{"formula": "open-framework Si (Si24)", "case": "-2.25% biaxial strain in the (001) plane", "observed": "unstrained Si (Fd-3m): highest zone-centre phonon 523 cm⁻¹ (298 K, Raman scattering)", "xc": "SCC-DFTB (tight binding)", "remark": "without LO-TO splitting", "maximum zone-center phonon frequency (no LO-TO splitting) [1/cm]": 542}
{"formula": "YScN2 (yttrium scandium nitride)", "sg": "C2/m, No. 12", "xc": "GGA-PBEsol", "calculated band gap Eg [eV]": 0.00}
{"formula": "Ti2NbVO8 (titanium niobium vanadium oxide)", "sg": "Cmm2, No. 35", "case": "+1.2% uniaxial strain along [010]", "xc": "GGA-PBE", "total magnetic moment per atom [μB per atom]": 0.17}
{"formula": "BiAsO4", "sg": "I4_1/a, No. 88", "case": "+2% biaxial strain in the (001) plane", "xc": "HSE06@PBE", "calculated minimum direct energy gap [eV]": 4.236}
{"formula": "MgHgZn2Te4 (magnesium mercury zinc telluride)", "sg": "P-4m2, No. 115", "case": "-0.75% uniaxial strain along [100]", "xc": "HSE", "calculated band gap Eg [eV]": 1.43}
{"formula": "3R-MoSe2", "sg": "R3m, No. 160", "case": "-0.75% biaxial strain in the (0001) plane", "observed": "unstrained MoSe2 (P63/mmc): smallest direct gap 1.47 eV (single crystal, optical absorption)", "xc": "PBE+D3(BJ)", "calculated minimum direct energy gap [eV]": 1.615}
{"formula": "Ti3C2 MXene", "sg": "P6_3/mmc, No. 194", "xc": "GFN1-xTB (tight binding)", "V/N [Å³ per atom]": 12.3}
{"formula": "rock-salt CdTe", "sg": "Fm-3m, No. 225", "observed": "CdTe (cubic, F-43m): Debye temperature 160 K; CdTe (zincblende, F-43m): Poisson's ratio 0.41, longitudinal speed of sound 3.4 km/s (300 K), transverse speed of sound 1.7 km/s (300 K)", "xc": "GGA-PBEsol", "elastic stiffness constant C44 [GPa]": 15.20, "Poisson's ratio from the Hill-averaged bulk and shear moduli": 0.335, "polycrystalline P-wave velocity [km/s]": 3.384, "transverse sound velocity vt of the polycrystalline aggregate [km/s]": 1.684, "elastic-constant Debye temperature TD [K]": 187.3}
{"formula": "PdCd2Zn intermetallic", "sg": "Pmm2, No. 25", "xc": "MACE-MPA-0 (machine-learned potential)", "GH [GPa]": 22.98, "Hill-averaged Young's modulus [GPa]": 62.28, "Poisson's ratio from the Hill-averaged bulk and shear moduli": 0.355, "polycrystalline P-wave velocity [km/s]": 3.339, "transverse sound velocity vt of the polycrystalline aggregate [km/s]": 1.582, "elastic-constant Debye temperature TD [K]": 202.4}
{"formula": "Cs2CdSnCl6 (cesium cadmium tin chloride)", "sg": "P4/mmm, No. 123", "xc": "PET-OMAD-S (machine-learned potential)", "remark": "without LO-TO splitting", "maximum zone-center phonon frequency (no LO-TO splitting) [1/cm]": 240}
{"formula": "Zn2Ga3AlO8", "sg": "R-3m", "xc": "GGA-PBEsol", "V/N [Å³ per atom]": 10.2}
{"formula": "SrCo2 intermetallic", "sg": "Fd-3m, No. 227", "xc": "r²SCAN", "remark": "without LO-TO splitting", "maximum zone-center phonon frequency (no LO-TO splitting) [1/cm]": 195}
{"formula": "LiMgPdSn intermetallic", "sg": "F-43m, No. 216", "xc": "PET-OMat-S (machine-learned potential)", "polycrystalline P-wave velocity [km/s]": 4.342, "transverse sound velocity vt of the polycrystalline aggregate [km/s]": 2.295, "elastic-constant Debye temperature TD [K]": 295.8}
{"formula": "Ba2PbSnO6 (barium lead tin oxide)", "sg": "P4/mmm, No. 123", "xc": "rSCAN", "calculated band gap Eg [eV]": 0.00}
{"formula": "Ni4SeTe3", "sg": "P4mm, No. 99", "xc": "DFT-LDA", "minimum optical phonon frequency ω_min at the Γ point (imaginary modes negative) [1/cm]": 36.47}
{"formula": "IrPtAl2 intermetallic", "sg": "P4/mmm, No. 123", "case": "+3% biaxial strain in the (001) plane", "xc": "WC", "remark": "doubtful", "average Fermi velocity [10⁵ m/s]": 6.989}
{"formula": "ZrNbN2 (zirconium niobium nitride)", "sg": "P3m1, No. 156", "xc": "DFT-LDA", "lattice constant a [angstrom]": 3.283, "density [g/cc]": 6.443, "⟨dNN⟩ [angstrom]": 2.024, "minimum pair distance r_min around Nb sites [angstrom]": 1.978}
{"formula": "ZrC (zirconium carbide)", "sg": "P6_3mc, No. 186", "case": "on the lattice of SnC", "xc": "GGA-PBEsol", "⟨dNN⟩ [angstrom]": 2.171, "average distance from the Zr site to its 4 nearest neighbors [angstrom]": 2.179}
{"formula": "ZrS2", "sg": "Pca21", "case": "+1.5% uniaxial strain along [100], other dimensions held", "xc": "HSE06@PBE", "calculated minimum direct energy gap [eV]": 2.255}
{"formula": "SbS2", "sg": "C2/c, No. 15", "xc": "optB88-vdW", "calculated band gap Eg [eV]": 0.00}
{"formula": "norsethite MgBaC2O6", "sg": "R-3c, No. 167", "case": "at 4 GPa", "xc": "GGA-PBE", "effective mass of electrons [m0]": 1.04}
{"formula": "SnO", "case": "sheet, +4% uniaxial strain along a shortest lattice vector", "xc": "GGA-PBEsol", "EA [eV]": 2.55}
{"formula": "Y5Pb3", "sg": "P63/mcm", "xc": "WC", "electronic density of states near the Fermi level (within about 0.4 eV) [states/eV per atom]": 0.683}
{"formula": "Pd2Si", "sg": "I4/mmm", "xc": "MACE-MPA-0 (machine-learned potential)", "remark": "doubtful", "minimum optical phonon frequency ω_min at the Γ point (imaginary modes negative) [1/cm]": 174.4}
{"formula": "GaInSeTe", "sg": "R3m, No. 160", "case": "+0.5% biaxial strain in the (0001) plane", "xc": "PBE+D3(BJ)", "strain along the (0001) plane normal [%]": -0.361}
{"formula": "Ba3ZrHf2O9 (barium zirconium hafnium oxide)", "sg": "Cmmm, No. 65", "xc": "MACE-MPA-0 (machine-learned potential)", "K0 [GPa]": 156}
{"formula": "spinel Sc2ZnO4", "case": "-2% biaxial strain in the (001) plane", "xc": "B3LYP", "calculated minimum direct energy gap [eV]": 5.233}
{"formula": "Al2Ga3Sb4As", "sg": "R3m, No. 160", "xc": "PET-OMAD-S (machine-learned potential)", "V/N [Å³ per atom]": 27.6}
{"formula": "MgCdZnTe3 (magnesium cadmium zinc telluride)", "sg": "P3m1, No. 156", "xc": "WC", "formation enthalpy [eV/atom]": -0.52}
{"formula": "FeLiS2O8", "sg": "C2/m, No. 12", "case": "-0.75% biaxial strain in the (100) plane", "observed": "unstrained FeLiS2O8 (P21/c): ordered moment 4.33 μB (for Fe, 1.85 K, neutron powder diffraction)", "xc": "PBE+U", "highest spin moment of any atom [μB]": 4.175}
{"formula": "Pb2ZrHfO6 (lead zirconium hafnium oxide)", "sg": "Pmm2, No. 25", "case": "+1% biaxial strain in the (001) plane", "xc": "r²SCAN", "maximum first-shell bond length around zirconium [angstrom]": 2.208, "strain along the (001) plane normal [%]": -0.892}
{"formula": "ZnSO4", "sg": "F-43m, No. 216", "case": "at 4.5 GPa", "observed": "ZnSO4 (zinkosite, Pnma) at ambient pressure: density 3.883 g/cm³ (298 K)", "xc": "GGA-PBE", "lattice constant a [angstrom]": 7.718, "density [g/cc]": 2.332, "⟨dNN⟩ [angstrom]": 1.532, "minimum first-shell distance around O [angstrom]": 1.462, "maximum first-shell bond length around oxygen [angstrom]": 1.462, "volume strain εV [%]": -5.288}